We ran r2SCAN on M'-type gadolinium orthotantalate and found that its magnetization M is 1.17 μB/atom. As measured, GdTaO4 (C2/c) has a saturation moment per atom of 1.147 μB (powder, saturating magnetisation at 2 K and 9 T).
When rock salt hafnium(IV) carbide (+0.5% uniaxial strain along [110]) is calculated with PET-OMat-S (machine-learned potential), the strain energy per atom is 0.362 meV/atom and the longitudinal stress in uniaxial tension (+) or compression (−) is 1.883 GPa.
We ran TM on Ti2V3Ni [R-3m] and found that its electronic density of states near the Fermi level (within about 0.2 eV) is 0.942 states/eV per atom.
When HfTaAg [P4/nmm] is calculated with PBEsol, the bulk modulus is 152 GPa.